First-principles data

According to r2SCAN+rVV10, KPdHCl6 (space group P-1, triclinic) has a calculated bandgap energy of 1.18 eV.
According to r2SCAN+rVV10, ZrSeS (space group Pmn2_1, orthorhombic) has a calculated bandgap energy of 0.98 eV. Experimentally, ZrSeS (alloy, P-3m1) has a band gap of 1.32 eV (optical absorption).
According to hybrid DFT (HSE06), KEuMnH6 (space group F-43m, cubic) has a calculated bandgap energy of 1.90 eV.
According to hybrid DFT (HSE06), TlGa3I4 (space group Cmmm, orthorhombic) has a calculated bandgap energy of 1.85 eV.
According to hybrid DFT (HSE06), La5Tc2O12 (space group C2/m, monoclinic) has a calculated bandgap energy of 0.57 eV.
According to hybrid DFT (HSE06), Ba2HgSbP (space group P2_1/m, monoclinic) has a calculated bandgap energy of 0.73 eV.
According to hybrid DFT (HSE06), CsBiZnTe3 (space group Cmcm, orthorhombic) has a calculated bandgap energy of 0.90 eV.
At the hybrid DFT (HSE06) level, Sr2PtAs2 (space group C2/m, monoclinic) shows a calculated bandgap energy of 0.00 eV.